DFT results

r2SCAN+rVV10 run on H2CoO2 (C2/m) finished: maximum atom-resolved spin moment = 2.583 Bohr magnetons
PBE+D3(BJ) run on NaBiCl4 (sodium bismuth chloride) (C2/m) finished: average spacing between neighboring layers = 5.762 Å
r2SCAN run on CsKPO3F (Pnma) finished: mixing energy relative to K2PO3F and Cs2PO3F in the Pnma structure = 9.859 meV per atom
LDA run on PdNi3 (Pmmn) finished: total magnetic moment per atom = 0.6 Bohr magnetons per atom; vs experimental value: Ni0.75Pd0.25 (alloy, Fm-3m): saturation moment per atom 0.59 μB
revPBE run on InGa5Se3Te2S, sheet (remark: doubtful) finished: valence band maximum below the vacuum level = 5.4 eV
PBE run on LiOsO3 (lithium osmium oxide) (R-3c), (11-20) surface plane, slab thickness = 10.2 Å finished: WF = 5.2 eV
PBEsol run on YSc2InN4 (yttrium scandium indium nitride) (I-4m2), (100) surface plane, slab thickness = 11.5 Å finished: average distance from each atom to its closest neighbor = 2.216 Å, extent of the slab's atomic coordinates along the surface normal = 9.396 Å, smallest interatomic separation = 2.158 Å
PBEsol run on LiInO2 (lithium indium oxide) (R-3m), (11-20) surface plane, slab thickness = 9.5 Å finished: surface formation energy = 1.4 J/m²
PBE run on Ge3SiO8 (P2/m) finished: cell parameter a = 4.419 Å, lattice parameter b = 2.852 Å, length of lattice vector c = 8.863 Å
r2SCAN run on FeSi-type OsSi finished: mean atomic volume = 14 Å3/atom; vs experimental value: volume 13.22 Å³/atom (diffraction)
LDA run on Ge4NF4Cl (Cm) finished: effective mass of electrons = 0.76 m_0
r2SCAN+D3(BJ) run on InGaSeTe (Cm), sheet, 3 layers (remark: doubtful) finished: valence band maximum below the vacuum level = 5.4 eV
PET-OMat-S (machine-learned potential) run on TiCoNi2Si2 (titanium cobalt nickel silicide) (Pmc21) finished: lowest Γ-point phonon frequency excluding acoustic modes (imaginary reported as negative) = 100.6 1/cm
r2SCAN run on B1 CsI, (110) surface plane, slab thickness = 16.7 Å finished: valence band maximum below the vacuum level = 5.4 eV; vs experimental value: CsI (Pm-3m): ionisation energy 6.45 eV (photoelectric threshold)
PBEsol run on Mn-Co compound MnCo (Pm-3m), (110) surface plane, slab thickness = 6.0 Å finished: surface formation energy = 2.8 J/m²
PBE run on TaMoCN (P-6m2) (remark: doubtful: it includes the strain energy of another functional's geometry) finished: formation energy from the elements = -0.4 eV per atom